First-principles data

ordered chalcopyrite ZnSnP2, temperature: 300 | Boltzmann equation in PBEsol | directionally averaged lattice thermal conductivity κl at room temperature from the phonon BTE with PBEsol force constants 39.02 W/(m·K) | smallest eigenvalue of κ_lat (PBEsol, phonon BTE, T = 300 K) 38.56 W/(m·K) | ratio of highest to lowest directional lattice thermal conductivity at room temperature from the Boltzmann transport equation with PBEsol 1.04 | PBEsol-BTE average phonon linewidth normalized by frequency at room temperature 0.36 % | fraction of lattice thermal conductivity due to wave-like tunneling at room temperature from the Boltzmann transport equation with PBEsol 0.40 %; vs experimental value: thermal conductivity = 4.2 W/(m K) (polycrystal, 300 K, flash thermal diffusivity)
Ca2RuO4 (space group P21/c) | r²SCAN | net magnetic moment μ 0.3 μ_B/atom
D019 WIr3, (10-13) surface plane | r²SCAN | WF 4.9 eV
Ta3AlB8 (space group P6/mmm) | r²SCAN | ρ_calc 10.09 g/cc | energy relative to the most stable decomposition products 87 meV/atom | cohesive energy 6.94 eV/atom | Fermi-level density of states 0.23 per eV per atom